orthorhombic perovskite NaUO3: theory against experiment

Volume. Calculations give 14.08 Å³/atom with DFT (r2SCAN) and 14.12 Å³/atom with r²SCAN+U. Experiment gives 14.14 Å³/atom (diffraction).

Density. Calculations give 7.29 g/cm³ with DFT (r2SCAN) and 7.27 g/cm³ with r²SCAN+U. In the lab it is 7.2 g/cm³ (orthorhombic CaTiO3 type, X-ray density, X-ray powder diffraction).

Formation energy. Calculations give -3.14 eV/atom with DFT (r2SCAN) and -3.117 eV/atom with r²SCAN+U. In the lab it is -1496 kJ/mol, or -3.101 eV/atom (formation enthalpy, 298.15 K, solution calorimetry), -1495 kJ/mol, or -3.099 eV per atom (formation enthalpy, give or take 0.021, at 298 K, by solution calorimetry), -1494.9 kJ/mol, or -3.0987 eV/atom (formation enthalpy, 298.15 K, solution calorimetry) and -1497.6 kJ/mol, or -3.1043 eV/atom (formation enthalpy, 298.15 K, solution calorimetry).